First-principles data

According to DFT (PBEsol), cubic Mg3As2 in #224 has an orientationally averaged effective hole mass (harmonic average) of 0.491 mₑ and a max. Γ phonon freq. (computed cell) of 355.8 1/cm.
According to LAK, Sr at the Ca position (Sr_Ca) in tetragonal CaCuO2 in #123 (sublattice concentration 1/8) (remark: doubtful: it includes the strain energy of another functional's geometry) has a substitutional energy of 0.4 eV.
According to MACE-MPA-0 (machine-learned potential), tetragonal AuGaAl in #99 (remark: without LO-TO splitting) has a highest optical phonon frequency at Γ of 297 1/cm.
At the DFT-LDA level, rhombohedral InAlNSb in #160 shows a cell length a of 3.826 angstrom and a lattice parameter c of 19.55 angstrom.
At the DFT (PBEsol) level, a neutral Ti antisite on the Mg site (Ti_Mg) (4-fold site) in monoclinic Mg4HfTiO8 in #12 (28-site supercell) (remark: doubtful: the moment doesn't fit the electron count, so bands are partly filled on this k-mesh) shows a total magnetic moment per cell of 0.894 Bohr magnetons and a largest local spin magnetic moment μ_spin of 0.480 Bohr magnetons.
According to PET-OMAD-S (machine-learned potential), cubic Ge5C3 in #215 has an E_form of 0.6 eV/atom.
According to PET-MAD-S 1.6 (machine-learned potential), RhCuAl2 in C2/m has a compression modulus of 136 GPa.
According to DFT (PBEsol), the (010) surface of CrFeAs2 in Pmc21 (12.1 Å film) has a surface formation energy of 2.0 J/m².
According to PBE+D3, cubic KRbAu2 (110) in #225 (5.8 Å slab) has an ionization potential (IP) of 2.4 eV.
Measurements on SiO2 (P3221) find a volume of 13.03 Å³/atom (diffraction). According to r2SCAN meta-GGA, monoclinic SiO2 in #4 has a volume per atom of 15 Å^3/atom.
According to DFT (PBE), WC-type TaN (11-20) (8.8 Å slab) has a near-Fermi-level density of states (DOS, window half-width ≈ 0.2 eV) of 0.506 states/eV per atom.
According to rSCAN, monoclinic Co4NiCu in #8 has a near-Fermi-level density of states (DOS, window half-width ≈ 0.4 eV) of 0.873 states/eV per atom, a spin polarization around the Fermi energy of -67.91 % and a largest local spin magnetic moment μ_spin of 1.868 Bohr magnetons.